{"formula": "hexagonal SrKCO₃F", "sg": "#187", "case": "under biaxial strain of +3% in the (112̄0) plane", "xc": "GGA-PBEsol", "calculated band gap [eV]": 4.05, "experiment": "unstrained SrKCO3F (P-6m2): optical gap = 6.36 eV (single crystal, UV transmission cut-off wavelength)"}
{"formula": "rhombohedral WTiCSi", "sg": "#160", "xc": "AM05", "calculated band gap [eV]": 0.00}
{"formula": "cubic PtZrGe", "sg": "#216", "xc": "GW (G₀W₀@PBE)", "calculated band gap [eV]": 1.44}
{"formula": "A15 HgTi₃", "xc": "GGA-PBE", "calculated band gap [eV]": 0.00}
{"formula": "TiTa", "sg": "Cmmm", "case": "-1.2% uniaxial strain along [100]", "xc": "rSCAN", "calculated band gap [eV]": 0.00}
{"formula": "monoclinic WSSe", "sg": "#6", "xc": "GFN1-xTB (tight binding)", "calculated band gap [eV]": 1.52, "experiment": "WSSe (P3m1): optical gap = 1.89 eV (film, 1 layer, 4 K, reflectance contrast and photoluminescence)"}
{"formula": "InF", "case": "sheet", "xc": "HSE06@PBE", "calculated band gap [eV]": 2.44}
{"formula": "PbGePBr", "sg": "Pmn21", "case": "+1% biaxial strain in the (010) plane", "xc": "rev-vdW-DF2", "calculated band gap [eV]": 0.59}
{"formula": "trigonal elemental selenium", "sg": "#152", "xc": "HSE", "calculated band gap [eV]": 1.06, "experiment": "band gap = 1.8 eV (298 K)"}
{"formula": "monoclinic ZnMg₂CdS₃Se", "sg": "#8", "case": "under biaxial strain of +2.4% in the (001) plane", "xc": "GW (G₀W₀@PBE)", "calculated band gap [eV]": 3.06}
{"formula": "La2BiAlO6", "sg": "P4/mmm", "xc": "HSE03", "calculated band gap [eV]": 0.00}
{"formula": "rhombohedral Nb₃Ta₂C₅", "sg": "#166", "xc": "LAK", "calculated band gap [eV]": 0.00}
{"formula": "cubic Al₄CdMgO₈", "sg": "#216", "case": "under biaxial strain of +3% in the (001) plane", "xc": "HSE06@PBE", "calculated band gap [eV]": 4.85}
{"formula": "InAlPAs", "sg": "Pmm2", "case": "+2.4% biaxial strain in the (001) plane", "xc": "GW (G₀W₀@PBE)", "calculated band gap [eV]": 1.40}
{"formula": "tetragonal HgMg₂SeTe₂", "sg": "#119", "case": "under biaxial strain of +2.4% in the (001) plane", "xc": "HSE06@PBE", "calculated band gap [eV]": 1.57}
{"formula": "monoclinic W₃Ti₂", "sg": "#12", "xc": "r²SCAN", "calculated band gap [eV]": 0.00}
{"formula": "tetragonal Mn₂PdAgAs₂", "sg": "#115", "xc": "GGA-PBE", "remark": "not the ground state", "calculated band gap [eV]": 0.00}
{"formula": "anatase (titanium(IV) oxide)", "case": "4 GPa", "xc": "HSE", "calculated band gap [eV]": 3.54, "experiment": "TiO2 (anatase, I41/amd) at ambient pressure: band gap = 3.2 eV (bulk value)"}
{"formula": "WMoTe4", "sg": "P-6m2", "xc": "HSE06@PBE", "calculated band gap [eV]": 0.97}
{"formula": "LiScCoH5", "sg": "P4/nmm", "xc": "DFT-LDA", "calculated band gap [eV]": 0.16}
{"formula": "orthorhombic PdCo₃RuSi₁₀", "sg": "#44", "xc": "r²SCAN", "calculated band gap [eV]": 0.00}
{"formula": "In2GaAl2Sb5", "sg": "Cm", "case": "-4.5% biaxial strain in the (001) plane", "xc": "rSCAN", "calculated band gap [eV]": 0.46}
{"formula": "CuAu-ordered Ga₂AsP", "xc": "GW (G₀W₀@PBE)", "calculated band gap [eV]": 1.29, "experiment": "Ga2AsP (alloy, F-43m): band gap = 2.0 eV (300 K)"}
{"formula": "monoclinic HgCd₂F₆", "sg": "#12", "xc": "DFT-LDA", "calculated band gap [eV]": 2.14}
{"formula": "SnBiSbTe4", "case": "sheet, +1.5% biaxial strain in its plane", "xc": "GLLB-SC", "calculated band gap [eV]": 1.15}
{"formula": "cubic Al₃ScN₄", "sg": "#221", "xc": "GW (G₀W₀@PBE)", "calculated band gap [eV]": 3.55}
{"formula": "Zn3S2Se", "sg": "P3m1", "case": "+4.5% biaxial strain in the (0001) plane, other dimensions held", "xc": "HSE06@PBE", "calculated band gap [eV]": 2.21}
{"formula": "trigonal Si₃Ge₂Sn", "sg": "#156", "case": "under biaxial strain of -0.5% in the (0001) plane", "xc": "r²SCAN", "calculated band gap [eV]": 0.43}
{"formula": "linnaeite (cobalt(II,III) sulfide)", "xc": "GGA-PBE", "calculated band gap [eV]": 0.00}
{"formula": "Ti2PdNiSi2", "sg": "P21/m", "xc": "GGA-PBE", "calculated band gap [eV]": 0.00}
{"formula": "AgAuPdSn", "sg": "Pm", "xc": "r²SCAN+rVV10", "calculated band gap [eV]": 0.00}
{"formula": "hexagonal trilithium arsenide", "sg": "#194", "case": "at the lattice parameters of Li₃Sb", "xc": "GW (G₀W₀@PBEsol)", "calculated band gap [eV]": 1.42}